Simulation summary

| Formula | expt. | Theory | Average volume per atom [Å³ per atom] |
|---|---|---|---|
| delta1-MoN | MoN (P63mc): volume 10.01 Å³/atom (diffraction) | DFT-LDA | 9.8 |